When tetragonal BaCuBi(110) surface (I4₁md) (5.0-Å-thick slab) is calculated with DFT (PBEsol), the E_surf is 0.6 J/m^2. When the (100) surface of LiCl2 (P-1) (14.0 Å film) is calculated with r2SCAN meta-GGA, the calculated energy gap is 3.1 eV. We ran r2SCAN meta-GGA on orthorhombic Sr₃Cu₂O₅(010) surface (Immm) (5.9-Å-thick slab) and found that its ionization potential (IP) is 3.5 eV. When orthorhombic LaSc₂Ga₄(100) surface (Immm) (6.1-Å-thick slab) is calculated with DFT (PBEsol), the work function is 3.6 eV. We ran WC on Zr replacing La (site 1 of 2) in monoclinic La₂TaNbO₈ (P2) (1 out of 4) (remark: doubtful: it includes the strain energy of another functional's geometry) and found that its ΔE_sub is 1.9 eV. We ran vdW-DF3-opt1 on Pt replacing Ag in tetragonal PdAu₄Ag₄ (I4/mmm) (1 out of 12) (remark: doubtful: it includes the strain energy of another functional's geometry) and found that its ΔE_sub is 0.2 eV. We ran HLE16 on γ-Ni₂SiO₄ and found that its maximum site-projected spin moment is 1.486 μ_B. When Ni2SiO4 (Pnma) is measured, the ordered moment is 2.08 μB (for Ni, the larger of two sites' moments, at 2 K, by neutron diffraction, on a powder). We ran r2SCAN meta-GGA on F substituting for C (site 6 of 6) in Si2C3 (Cm) (1 in 30) and found that its total spin moment per cell is 1 μ_B and its maximum site-projected spin moment is 0.369 μ_B. We ran DFT (PBEsol) on monoclinic Ni₅Ge (C2/m) and found that its net magnetization is 0.1 μB per atom. We ran DFT (PBEsol) on tetragonal Y₂Ni₄Ge₃Si (P-4m2) and found that its density of states N(E) averaged over approximately E_F ± 0.4 eV is 0.529 states/eV per atom. When hexagonal HfOsAs(10-10) surface (P-62m) (11.3-Å-thick slab) is calculated with DFT (PBEsol), the vertical distance between the film's topmost and bottommost nuclei is 9.939 Å and the minimum interatomic distance is 2.442 Å. When an isolated sheet of trigonal V₂CS₂ (P-3m1) (1L) is calculated with DFT-LDA, the density of states N(E) averaged over approximately E_F ± 0.2 eV is 0.337 states/eV per atom. When the (101) surface of Nb4W5Mo (P4/mmm) (12.5 Å film) is calculated with optPBE-vdW (remark: doubtful: it includes the strain energy of another functional's geometry), the E_surf is 3.5 J/m^2. When neutral antisite Al on the Pd sublattice in tetragonal Ca₃Pd₄Al₄ (I-42m) (33-atom host supercell, chemical potentials taken from the elemental phases) is calculated with PET-MAD-S 1.6 (machine-learned potential), the ΔE_f is 1.3 eV. When monoclinic Ti₅V₃C₂N₂(010) surface (Cm) (6.8-Å-thick slab) is calculated with r2SCAN+rVV10 (remark: doubtful: differences from other cells or methods may come from unequal k-meshes, smearings or other settings), the maximum site-projected spin moment is 1.064 μ_B. We ran r2SCAN meta-GGA on tetragonal Cu₂NiAsS₄ (I-42m) and found that its calculated energy gap is 0.0 eV.